Calculated properties

At the r²SCAN+D3(BJ) level, Cd₃Br₄Cl₂ (P1̄) (biaxially strained by -3.6% in the (100) plane) shows a lattice parameter along the a axis of 6.757 angstrom, a lattice constant b of 6.573 angstrom, a c of 6.579 angstrom, a density ρ of 5.060 g cm⁻³, an average nearest-neighbour interatomic distance of 2.685 angstrom and a minimum distance from Br to its nearest neighbors of 2.746 angstrom.
According to DFT (PBEsol), Ba3Zr2O7 (I4/mmm) has a lattice parameter along the a axis of 4.189 angstrom, a c of 21.78 angstrom, a density ρ of 6.139 g cm⁻³ and an average nearest-neighbour interatomic distance of 2.257 angstrom.
According to PBE+U, VZnLiF₆ (P4₂nm) has a lattice parameter along the a axis of 4.741 angstrom and a c of 9.373 angstrom.
At the r2SCAN meta-GGA level, InSnAu₄ (R3) (at 8 GPa) shows a lattice parameter along the a axis of 5.464 angstrom, a c of 13.05 angstrom, a density ρ of 15.08 g cm⁻³ and an average nearest-neighbour interatomic distance of 2.777 angstrom.
According to DFT (PBEsol), Ta₂CS (Amm2) (biaxially strained by +2.4% in the (001) plane) has a lattice parameter along the a axis of 6.276 angstrom, a lattice constant b of 9.670 angstrom, a c of 5.738 angstrom, a density ρ of 11.62 g cm⁻³, an average nearest-neighbour interatomic distance of 2.175 angstrom and a minimum distance from C to its nearest neighbors of 1.994 angstrom.
According to DFT (PBEsol), Sr3Ca3Au2ZnHg (Amm2) has a lattice parameter along the a axis of 4.346 angstrom, a lattice constant b of 11.75 angstrom, a c of 11.74 angstrom, a density ρ of 5.778 g cm⁻³, an average nearest-neighbour interatomic distance of 3.141 angstrom and a minimum distance from Au to its nearest neighbors of 2.985 angstrom.
According to DFT (PBE), AlInP₂ (P3m1) (biaxially strained by +0.5% in the (0001) plane) has a lattice parameter along the a axis of 4.061 angstrom, a c of 13.28 angstrom, a density ρ of 3.567 g cm⁻³, an average nearest-neighbour interatomic distance of 2.450 angstrom, a minimum distance from P to its nearest neighbors of 2.383 angstrom and a largest P–ligand distance in the first coordination shell of 2.586 angstrom.
According to DFT (PBEsol), InGa3P4 (Cm) (+3.6% biaxial strain in the (100) plane) has a lattice parameter along the a axis of 12.81 angstrom, a lattice constant b of 4.057 angstrom, a c of 7.047 angstrom, a density ρ of 4.131 g cm⁻³, an average nearest-neighbour interatomic distance of 2.394 angstrom and a minimum distance from P to its nearest neighbors of 2.353 angstrom.
According to r2SCAN meta-GGA, Hf4ZrN5 (I4/m) (+1.6% biaxial strain in the (001) plane) has a lattice parameter along the a axis of 7.271 angstrom, a c of 4.501 angstrom, a density ρ of 12.21 g cm⁻³, an average nearest-neighbour interatomic distance of 2.251 angstrom, a minimum distance from N to its nearest neighbors of 2.251 angstrom and a largest N–ligand distance in the first coordination shell of 2.352 angstrom.
When SnCdCu2Se4 (I-42m) is measured, a = 5.826 Å (tetragonal) and the density is 5.77 g/cm³ (stannite, 298 K). At the DFT (PBEsol) level, stannite SnCdCu₂Se₄ (I4̄2m) shows a lattice parameter along the a axis of 5.813 angstrom, a c of 11.40 angstrom, a density ρ of 5.810 g cm⁻³ and an average nearest-neighbour interatomic distance of 2.451 angstrom.
When SrH2 (distorted PbCl2 type, Pnma) is measured, the density is 3.27 g/cm³. According to r2SCAN meta-GGA, SrH₂ (Fm3̄m) has a lattice parameter along the a axis of 5.860 angstrom, a density ρ of 2.959 g cm⁻³ and an average nearest-neighbour interatomic distance of 2.537 angstrom.
According to DFT-LDA, LaSi₆ (Cmcm) (remark: doubtful) has a lattice parameter along the a axis of 4.473 angstrom and a lattice constant b of 10.10 angstrom.
At the PBE+U level, Sn₃Mn₅Li₄O₁₆ (Cm) shows a lattice parameter along the a axis of 10.53 angstrom, a lattice constant b of 6.106 angstrom, a c of 9.927 angstrom and a conventional unit-cell parameter β of 90.10 °.
Experimentally, unstrained Mn2CaAs2 (P-3m1) has a = 4.239, c = 7.027 Å (X-ray diffraction). According to DFT (PBE), Mn₂CaAs₂ (P3̄m1) (biaxially strained by +1% in the (0001) plane) has a lattice parameter along the a axis of 4.201 angstrom, a c of 6.926 angstrom, a density ρ of 4.704 g cm⁻³, an average nearest-neighbour interatomic distance of 2.561 angstrom, a minimum distance from Ca to its nearest neighbors of 3.034 angstrom and a largest Ca–ligand distance in the first coordination shell of 3.034 angstrom.
At the DFT (PBEsol) level, TiVSi4 (Amm2) (-2.4% biaxial strain in the (010) plane) shows a lattice parameter along the a axis of 3.467 angstrom, a lattice constant b of 3.525 angstrom, a c of 12.70 angstrom, a density ρ of 4.518 g cm⁻³, an average nearest-neighbour interatomic distance of 2.454 angstrom and a minimum distance from Si to its nearest neighbors of 2.372 angstrom.
According to DFT (PBE), Au₇Cr₁₆Sc₆ (Fm3̄m) has a lattice parameter along the a axis of 12.63 angstrom.